Y2Co2Te (P63/mmc); r2SCAN+SOC; magneto-crystalline anisotropy energy density K$_{MCA}$: -0.011 MJ/m³; E$_{MAE}$: -0.0040 meV per magnetic atom
ErNiNpO6 (P-31c); r2SCAN+U (remark: 4f levels left out); heat of formation with spin-orbit effects included: -2.823 eV per atom
Cd$_2$Sb$_2$Sr (P$\bar{3}$m1); revTPSS; volume: 30.1 Å3/atom [experiment: volume = 30.04 Å³/atom (diffraction)]
CsHgF$_3$ (100)/In$_2$O$_3$ (100); r2SCAN+rVV10; interface separation energy: 1.49 J m⁻²; dipole potential step across the interface: -0.95 eV
Bi$_2$Te$_3$/GeH van der Waals heterostructure; r2SCAN+rVV10 with HSE06 band edges (remark: unreliable, as it has next to no gap); conduction band step from GeH to Bi$_2$Te$_3$: -1.927 eV
Bi$_4$I$_2$Ru (I4/m); r2SCAN+SOC (remark: The undoped crystal's own electrons and holes change the coefficient by 10 μV/K or more up to 10¹⁹ per cm³ at 600 K and up to 10²⁰ at 900 K, and the second set's often at heavier doping and lower temperature too. Those values, of which some even have their sign reversed, hang on the gap, and on giving electrons and holes the same relaxation time. r2SCAN usually makes a gap too narrow. HSE06 gives these bands a gap of 0.83 eV); σ/τ (undoped, 300 K): 3.9e-05 ×10¹⁸ per Ω m s
laffittite (AgAsHgS$_3$); r²SCAN; rms displacement of As along the a axis at 298 K: 0.125 Å; u$_{rms}$(As) along b at 298 K: 0.114 Å; 298 K rms displacement ⟨u_c²⟩^(1/2) of arsenic atoms: 0.113 Å; rms displacement of S along the a axis at 298 K: 0.121 Å; u$_{rms}$(S) along b at 298 K: 0.115 Å; 298 K rms displacement ⟨u_c²⟩^(1/2) of sulfur atoms: 0.128 Å
InPd$_{14}$Pt (Amm2); r2SCAN+SOC; m$_{orb}$(Pt) for M ∥ c: 0.105 Bohr magnetons; local orbital moment on Pt for spin quantisation along the a axis: 0.101 Bohr magnetons
PuNF (P4/nmm); r²SCAN; magnetisation μ$_{0M}$: 1.10 T
half-Heusler NiSbY, r²SCAN-relaxed geometry; G0W0@r2SCAN; calculated minimum direct band gap: 1.42 eV
Bi$_3$La$_5$ (P6$_3$/mcm); r2SCAN+rVV10; net magnetization: 0.20 μB per atom
BaMgSi (Pnma); r2SCAN+SOC (remark: The undoped crystal's own electrons and holes change the coefficient by 10 μV/K or more up to 10¹⁸ per cm³ at 300 K, up to 10¹⁹ at 600 K and up to 10²⁰ at 900 K, and the second set's often at heavier doping and lower temperature too. Those values hang on the gap, and on giving electrons and holes the same relaxation time. r2SCAN usually makes a gap too narrow. HSE06 gives these bands a gap of 0.37 eV); undoped thermopower at room temperature with ∇T along b: 14 μV/K
MgN$_5$O$_2$P$_3$Sr (P2$_1$/c), $\mathrm{Mn_{Mg}}$ defect, at the defect's most favorable μ limit; r2SCAN with HSE06 band edges; E$_{form}$ (E$_F$ at midgap): 0.94 eV
AlOY$_3$ (Cmcm); r²SCAN; hull distance: 30 meV atom⁻¹; Fermi-level density of states: 0.45 per eV per atom; bare electronic specific heat coefficient γ: 5.35 mJ/(mol K²)
I$_8$LiV$_3$ (R$\bar{3}$m); r²SCAN; bandwidth of the spin-wave dispersion: 38 meV; spin wave stiffness D: 118 meV Å²; exchange stiffness constant A$_{ex}$: 0.98 pJ/m
Ag$_5$Au$_2$Sn (Pbam), 197Au Mössbauer effect; r²SCAN; Au quadrupole splitting: -0.42 mm/s; zz component of the Au electric-field-gradient tensor in its principal axis system: -3.86 ×10²¹ V/m²; η$_Q$(Au): 0.33
Ba$_3$STe$_2$ (P$\bar{3}$m1); HSE06+SOC; a-axis Seebeck coefficient α$_a$ (undoped, T = 900 K): -436 μV/K; c-axis Seebeck coefficient α$_c$ (undoped, T = 900 K): -916 μV/K
diamond-cubic Ge (Fd-3m), interstitial Ti, in the growth that favours it most; r2SCAN with HSE06 band edges; E$_{form}$ (E$_F$ at midgap): 3.18 eV
AuPd$_2$Zn$_6$ (P$\bar{6}$2m); r²SCAN; magnitude of e²qQ/h at the Au site: 40.1 MHz; highest ν$_{NQR}$(Au): 20.0 MHz
Al$_4$AuPtY$_2$ (Amm2); r²SCAN; zz component of the Pt electric-field-gradient tensor in its principal axis system: 13.0 ×10²¹ V/m²; η$_Q$(Pt): 0.05; zz component of the Au electric-field-gradient tensor in its principal axis system: 12.8 ×10²¹ V/m²; η$_Q$(Au): 0.26; magnitude of e²qQ/h at the Au site: 170 MHz; highest ν$_{NQR}$(Au): 85.7 MHz
IrZnZr (Cmcm), 193Ir Mössbauer effect; r²SCAN; Ir quadrupole splitting: 0.36 mm/s; zz component of the Ir electric-field-gradient tensor in its principal axis system: 2.34 ×10²¹ V/m²; η$_Q$(Ir): 0.09
FeGe$_2$IrY (I$\bar{4}$m2); r²SCAN; η$_Q$(Fe): 0.21; zz component of the Ir electric-field-gradient tensor in its principal axis system: 2.34 ×10²¹ V/m²; η$_Q$(Ir): 0.14
AgNbO$_6$Te (P$\bar{3}$1c); HSE06+SOC; intrinsic a-axis conductivity per unit relaxation time (σ$_a$/τ) at T = 900 K: 7.9e-05 ×10¹⁸ per Ω m s; undoped electrical conductivity over relaxation time along the c axis at 900 K: 1.7e-05 ×10¹⁸ per Ω m s
Y2Au6Al (P-3m1); r²SCAN; zz component of the Au electric-field-gradient tensor in its principal axis system: -4.95 ×10²¹ V/m²; η$_Q$(Au): 0.83; magnitude of e²qQ/h at the Au site: 65.5 MHz; highest ν$_{NQR}$(Au): 36.3 MHz